Simulation summary

r²SCAN gives ScZr2N4(110) surface (space group I-42d, no. 122) a work function of 4.64 eV.
an estimate of Ce³⁺'s light (PBEsol ΔSCF and a learned potential's force constants, scaled to measurement) gives Na2LiY2B3N6 (space group Pn-3m, no. 224) an estimated energy of Ce³⁺'s 5d-4f emission of 2.68 eV.
GGA-PBEsol predicts that Co2CN (space group P-6m2, no. 187) has a shear modulus of 101 GPa and a Young's modulus of 274 GPa.
an optimally tuned hybrid gives Li3ScCl6 (space group P63/mcm) a theoretical band gap of 6.92 eV.